DFT results

Calculations on InTa4Te4Se4 (F-43m) with PET-OMat-S (machine-learned potential) yield an atomic volume of 26.9 Å^3/atom.
With PBE+D3, we obtain for the Ge_As defect in a sheet of boron arsenide (substituted fraction x = 1/16) a vacuum work function of 4.91 eV.
Calculations on tetragonal AuCsCl3 perovskite with DFT (PBE) yield an atomic volume of 32.9 Å^3/atom. In experiments on it, the volume is 30.49 Å³/atom (diffraction).
With DFT (PBE), we obtain for ordered Sn0.25Si0.25Ge0.5(10-10) surface (P63mc) (10.7 Å film with H-terminated surfaces) a VBM depth below vacuum of 4.38 eV.
With DFT (PBEsol), we obtain for MnCa3O4(0 1 0) surface (C2/m) (film 5.0 angstroms in thickness) (remark: doubtful) a maximum site-projected spin moment of 3.425 μ_B.
With DFT-LDA, we obtain for rock-salt lead sulfide(0 0 1) surface (film 14.7 angstroms in thickness) an EA of 3.72 eV. Experiment gives PbS (Fm-3m) an electron affinity of 4.6 eV (300 K).
Calculations on the Mo_Ta defect in zircon-type BTaO4 (substituted fraction x = 1/6) with DFT (PBEsol) yield a cell parameter a of 6.231 angstrom, a length of lattice vector c of 5.468 angstrom, a ⟨d⟩ from the doped site to its 8 NNs of 2.054 angstrom and a change in average atomic volume of -0.094 %.
Calculations on the N_O defect (next to 3 In and 1 Mg) in MgGaInO4 (R3m) (6.25% N-doped) with PW91 yield a M_tot per cell of 1 μ_B and a maximum site-projected spin moment of 0.552 μ_B.
Calculations on ordered ZnTe0.25S0.25Se0.5 (Cm) with DFT (PBEsol) yield a density of 5.260 g/cm³, a mean nearest-neighbour distance of 2.400 angstrom, a cell parameter a of 13.31 angstrom, a b of 4.017 angstrom, a length of lattice vector c of 6.949 angstrom and a conventional unit-cell parameter β of 100.1 deg.
Calculations on Sr substituting for K (6-fold site) in K3GaO3 (C2/m) (1 in 12) with DFT (PBE) (remark: doubtful: it includes the strain energy of another functional's geometry) yield a ΔE_sub of -0.28 eV.
With DFT (PBEsol), we obtain for HP3-silicon disulfide(1 1 0) surface (film 7.8 angstroms in thickness) a VBM depth below vacuum of 6.71 eV.
Calculations on ordered Zn0.75Cd0.25Te (P-43m) with DFT (PBEsol) yield a maximum zone-centre phonon frequency ω_max of the modelled cell of 178.5 cm⁻¹ and a mixing energy relative to CdTe and ZnTe in the F-43m structure of 9.354 meV atom⁻¹.
Calculations on ordered Mg0.5Cd0.5I2 (C2/m) with PET-OMat-S+D3(BJ) (machine-learned potential) yield a shear modulus (VRH average) of 9.44 GPa, a Hill Young's modulus EH of 24.30 GPa and a ν_VRH of 0.287.
Calculations on a sheet of MgZnCl4 (C2/m) (2 layers) with PBE0@PBE yield a theoretical E_gap of 6.79 eV.
Calculations on the As_Te defect (next to 3 Pt) in PtPdTe2 (R3m) (25% As-doped) with rev-vdW-DF2 yield a cell parameter a of 3.940 angstrom, a ⟨d⟩ from the doped site to its 3 NNs of 2.455 angstrom and a change in average atomic volume of -4.392 %.
With DFT (PBE), we obtain for orthorhombic iron ditelluride(0 1 0) surface (film 6.3 angstroms in thickness) (remark: doubtful) a DOS at EF of 0.688 states/eV per atom.
Calculations on the (100) surface of NbGa3 (I4/mmm) (9.4 Å film) with DFT (PBEsol) yield a theoretical E_gap of 0.00 eV.
Calculations on Cr2VO6(0 0 1) surface (P42/mnm) (film 12.8 angstroms in thickness) with DFT (PBEsol) yield a mean nearest-neighbour distance of 1.837 angstrom, a separation of the film's two opposite outermost atomic planes of 11.39 angstrom and a minimum distance between any two atoms of 1.780 angstrom.
With AM05, we obtain for the Si_Al defect in AlYPAs (Pmm2) (10% Si-doped) a theoretical largest energy gap near the Fermi level of 0.405 eV and a theoretical energy separation between the highest filled and lowest empty states of 0.000 eV.
With DFT (PBEsol), we obtain for sodium metathioborate (P21/c) a cell parameter a of 7.229 angstrom, a b of 5.458 angstrom, a length of lattice vector c of 10.79 angstrom, a density of 1.633 g/cm³, a mean nearest-neighbour distance of 2.045 angstrom and a conventional unit-cell parameter β of 110.6 deg.
Calculations on a neutral Hf vacancy in HfZr3CN3 (Pmmm) (32-atom cell) with r2SCAN meta-GGA yield an average nearest-neighbor outward relaxation at the defect site of 0.131 angstrom and a maximum host-atom displacement of 0.145 angstrom.
Calculations on the neutral V_Ti defect (site 2 of 3) in Ru6NbTi5 (I4/mmm) (24-atom supercell) with r2SCAN meta-GGA (remark: doubtful) yield an average DOS within approximately ±0.4 eV of the Fermi level of 0.322 states/eV per atom.
Calculations on CoNi3Pd4 (R-3m) with SevenNet-0 (machine-learned potential) yield an atomic volume of 13.4 Å^3/atom.
With DFT (PBE), we obtain for NaSi2N3 (Cmc21) a theoretical E_gap of 4.37 eV.
With SevenNet-0+D3(BJ) (machine-learned potential), we obtain for an isolated sheet of ordered WSe1.5S0.5 (Cm) (thickness 1 layer) a cleavage energy Ecl of 0.54 J/m^2.
Calculations on ordered Mg0.5Hg0.5Se(11-20) surface (P3m1) (film 4.3 angstroms in thickness) with HSE06@PBE yield an EA of 3.45 eV.
With PBEsol+D3, we obtain for the N_O defect (site 4 of 5) in lanthanum metaphosphate (C2221) (substituted fraction x = 1/18) a M_tot per cell of 1 μ_B.
With vdW-DF-cx, we obtain for the (111) surface of L12 NbCo3 (Pm-3m) (10.3 Å film) an average DOS within approximately ±0.2 eV of the Fermi level of 1.447 states/eV per atom.
With PET-OMat-S (machine-learned potential), we obtain for ordered In0.5Ga0.5P0.25Sb0.375As0.375 (C2) an atomic volume of 28.1 Å^3/atom.
With MACE-MPA-0 (machine-learned potential), we obtain for the Al_Zn defect in zinc selenide (substituted fraction x = 1/16) a ΔE_sub of 0.16 eV.
With DFT (PBEsol), we obtain for AlB2-type magnesium diboride(11-20) surface (film 7.7 angstroms in thickness) an average DOS within approximately ±0.2 eV of the Fermi level of 0.338 states/eV per atom.
Calculations on L12 In3Y(1 1 1) surface (film 10.7 angstroms in thickness) with DFT (PBE) yield a surface energy per unit area of 0.66 J/m^2.